Simulation summary

Calculations on Au6SnGe (space group Pmm2) with PET-OMAD-S (machine-learned potential) yield a lowest optical phonon at the zone centre (negative if imaginary) of 39.93 cm⁻¹.
With PET-OMat-S (machine-learned potential), we obtain for CdCrTe₂ (space group R3m, no. 160) a volume of 33 Å³ per atom.
With WC, we obtain for an ultrathin sheet of HfSTe (in-plane ε_xx = ε_yy = +1.5%) a computed smallest direct gap of 0.787 eV.
With PBEsol, we obtain for Sr2ZrTiO6 (space group I4/m) (-2.25% uniaxial strain along [110]) (remark: doubtful) a hole mass (harmonic mean over directions) of 2.223 m_e.
With rSCAN, we obtain for Ge₂PdPt (space group Pmn2₁, no. 31) a density of states within about 0.2 eV of the Fermi level of 0.264 states/eV per atom.
With PBEsol, we obtain for Al5C3N (space group P63/mmc) (+1% uniaxial strain along [0001]) (remark: without LO-TO splitting) a highest zone-center phonon of 814 cm⁻¹. In experiments on unstrained Al5C3N (P63mc), the highest zone-centre phonon is 855 cm⁻¹ (powder, Raman backscattering).
With PBE, we obtain for C₂TaTi (space group R3̄m, no. 166) ((0001) plane strained biaxially by +1.5%) a computed band gap of 0.0 eV.
Calculations on an ultrathin sheet of CdS₃Sn (in-plane ε_xx = ε_yy = +1.5%) with LDA yield a density of states within about 0.2 eV of the Fermi level of 0.321 states/eV per atom.
Calculations on B₅GaN₃P₃ (space group P6̄m2, no. 187) (pressure: 2 GPa) with GFN1-xTB (tight binding) (remark: doubtful: it relaxed to a cell whose proportions differ from the given one's by over 8%) yield a volume of 12 Å³ per atom.
Calculations on Al₄B₃P₇ (space group Cm, no. 8) ((001) plane strained biaxially by +1%) with HSE06@PBE yield a computed smallest direct gap of 1.797 eV.
With r2SCAN+D3(BJ), we obtain for SbScSe₂Te (space group R3m, no. 160) a volume of 27 Å³ per atom.
Calculations on Ba₂O₆TiZr (space group I4mm, no. 107) (lattice fixed to that of Pb₂ZrTiO₆) with r2SCAN0 yield a computed band gap of 5.1 eV. When unstrained Ba2O6TiZr (alloy, Pm-3m) is measured, the band gap is 3.3 eV (diffuse reflectance).
Calculations on GaInS₂ (space group R3m, no. 160) (lattice fixed to that of InGaSe₂) with PBE+D3(BJ) yield a computed band gap of 0.5 eV.
Calculations on Ge₂SSe₃Sn₂ (space group Pm, no. 6) with r2SCAN+rVV10 yield a formation energy of -0.4 eV per atom.
With PBE, we obtain for AsIn₄PSb₂ (space group P4̄2m, no. 111) a formation energy of -0.1 eV per atom.
Calculations on HfTi3O8 (space group C2/m) with CHGNet 0.3.0 (machine-learned potential) yield a volume of 11 Å³ per atom.
Calculations on AsGaNSb (space group R3m, no. 160) with PBE yield a density of states within about 0.2 eV of the Fermi level of 0.389 states/eV per atom and a mean Fermi velocity of 5.424 10⁵ m/s.
With r²SCAN, we obtain for AlCu₂GaO₄ (space group P3̄m1, no. 164) ((0001) plane strained biaxially by +2%) a computed band gap of 1.6 eV. Experimentally, unstrained CuAl0.5Ga0.5O2 (alloy, R-3m) has a band gap of 2.84 eV (optical absorption).
Calculations on Al₄CoTi (space group R3̄m, no. 166) with PBE yield a volume of 17 Å³ per atom.
With PBEsol+D3(BJ), we obtain for Sn3N4 (space group I-43d) a computed smallest direct gap of 0.355 eV. In the lab, Sn3N4 (γ, spinel, Fd-3m) shows a band gap of 1.55 eV.
Calculations on an ultrathin sheet of aluminum telluride (Al₂Te₃) with r²SCAN yield an electron affinity of 5.5 eV.
Calculations on SSn₈Te₇ (space group Pmmm, no. 47) (-3% equibiaxial strain in (100), other strain components zero) with PBEsol yield a mean distance to the nearest neighbour of 2.977 Å, a shortest distance from Sn to its first shell of neighbours of 2.854 Å and a longest distance from Sn to its first shell of neighbours of 3.183 Å.
With r2SCAN+D3(BJ)-ATM, we obtain for In₅N₆Sc (space group P31m, no. 157) (remark: doubtful) a mean electronic relative permittivity of 6.939 and a long-wavelength refractive index (mean over directions) of 2.634.
With PET-MAD-S 1.6 (machine-learned potential), we obtain for AsCu₄Sb (space group P4mm, no. 99) a bulk modulus of 105 GPa.